DFT results

crystal, space group, case, functional, result, expt.
ordered Cd0.25Hg0.25Zn0.5Te, "P-4m2, tetragonal", -, HSE06, unit-cell edge length a 4.483 Å; unit cell dimension c 12.76 Å; density 6.179 g/cm³; average nearest-neighbor distance 2.717 Å, -
V2Mn3, "Fmmm, orthorhombic", -, r²SCAN, unit-cell edge length a 4.014 Å; lattice constant b 4.015 Å; unit cell dimension c 14.18 Å; density 7.751 g/cm³; average nearest-neighbor distance 2.451 Å; average distance d_avg from Mn to the 8 nearest atoms 2.459 Å, -
MnFeSi4, "P4/mmm, tetragonal", -, r²SCAN, unit-cell edge length a 2.714 Å; unit cell dimension c 10.21 Å; density 4.929 g/cm³; average nearest-neighbor distance 2.352 Å; average distance d_avg from Fe to the 8 nearest atoms 2.359 Å, -
Cu2SnS3, "Imm2, orthorhombic", at 12 GPa, r²SCAN, unit-cell edge length a 3.734 Å; lattice constant b 11.05 Å; unit cell dimension c 5.154 Å; density 5.340 g/cm³; average nearest-neighbor distance 2.223 Å; minimum first-shell distance around Cu 2.194 Å, "Cu2SnS3 (cubic, F-43m) at ambient pressure: density 4.69 g/cm³ (X-ray density)"
Ga4GeSb2Te, "I-42m, tetragonal", -, HSE06, unit-cell edge length a 6.063 Å; unit cell dimension c 12.13 Å; density 5.380 g/cm³; average nearest-neighbor distance 2.545 Å; average distance d_avg from Ga to the 4 nearest atoms 2.630 Å, -
wurtzite AlP, "P63mc, hexagonal", at 2 GPa, r²SCAN, unit-cell edge length a 3.835 Å; unit cell dimension c 6.303 Å; density 2.398 g/cm³; average nearest-neighbor distance 2.351 Å; minimum first-shell distance around Al 2.351 Å; longest Al bond length in the first coordination shell 2.360 Å, "AlP (zincblende, F-43m) at ambient pressure: density 2.401 g/cm³"
SrZnO2, "Pnma, orthorhombic", at 8 GPa, HSE06, unit-cell edge length a 5.673 Å; lattice constant b 3.277 Å; unit cell dimension c 11.02 Å; density 6.001 g/cm³; average nearest-neighbor distance 2.078 Å; minimum first-shell distance around Zn 1.927 Å, "SrZnO2 (Pnma): a = 5.84, b = 3.35, c = 11.37 Å (diffraction, on the paper's own axes)"
Hf2ZrSnSe8, "P3m1, trigonal", -, r2SCAN+D3(BJ), unit-cell edge length a 3.779 Å; unit cell dimension c 24.83 Å; density 6.482 g/cm³; average nearest-neighbor distance 2.683 Å; minimum first-shell distance around Sn 2.698 Å; longest Sn bond length in the first coordination shell 2.698 Å, -
alpha-V2O5, -, -1.5% biaxial strain in the (100) plane, r²SCAN, unit-cell edge length a 3.573 Å; lattice constant b 11.35 Å; unit cell dimension c 4.311 Å; density 3.456 g/cm³; average nearest-neighbor distance 1.688 Å; minimum first-shell distance around V 1.573 Å, "V2O5 (Pmmn): a = 11.493, b = 3.562, c = 4.369 Å (powder X-ray diffraction, on the paper's own axes); unstrained V2O5 (Pmmn): density 3358 kg/m³, or 3.358 g/cm³"
Co2FePd5, "I4/mmm, tetragonal", -, PBEsol, unit-cell edge length a 3.776 Å; unit cell dimension c 14.99 Å; density 10.96 g/cm³; average nearest-neighbor distance 2.608 Å, -
Ta4NbW, C2/m, -, r²SCAN, unit-cell edge length a 10.39 Å; lattice constant b 3.265 Å; unit cell dimension c 6.576 Å; density 15.71 g/cm³; average nearest-neighbor distance 2.800 Å; lattice angle β of the conventional cell 108.5 °, -
TiNb2Ga, P4/mmm, -, r²SCAN, unit-cell edge length a 3.888 Å; unit cell dimension c 4.438 Å; density 7.510 g/cm³; average nearest-neighbor distance 2.749 Å, -
weberite-type La3TaO7, -, +0.5% uniaxial strain along [100], r²SCAN, unit-cell edge length a 11.26 Å; lattice constant b 7.563 Å; unit cell dimension c 7.764 Å; density 7.133 g/cm³; average nearest-neighbor distance 2.161 Å; minimum first-shell distance around Ta 1.993 Å, -
BeZnTe2, "R3m, rhombohedral", +2.4% biaxial strain in the (0001) plane, r²SCAN, unit-cell edge length a 4.266 Å; unit cell dimension c 20.23 Å; density 5.152 g/cm³; average nearest-neighbor distance 2.522 Å; minimum first-shell distance around Te 2.443 Å; longest Te bond length in the first coordination shell 2.639 Å, -
ordered Sn0.5Ge2.5C, "R3m, rhombohedral", +1.5% biaxial strain in the (0001) plane, r²SCAN, unit-cell edge length a 3.789 Å; unit cell dimension c 37.13 Å; density 5.460 g/cm³; average nearest-neighbor distance 2.144 Å; minimum first-shell distance around C 1.519 Å; longest C bond length in the first coordination shell 1.519 Å, -
CaFe2Si2, "I4/mmm, tetragonal", -, r²SCAN, unit-cell edge length a 3.852 Å; unit cell dimension c 10.51 Å; density 4.427 g/cm³; average nearest-neighbor distance 2.495 Å; minimum first-shell distance around Fe 2.370 Å; longest Fe bond length in the first coordination shell 2.370 Å, a = 3.939 Å (powder X-ray diffraction)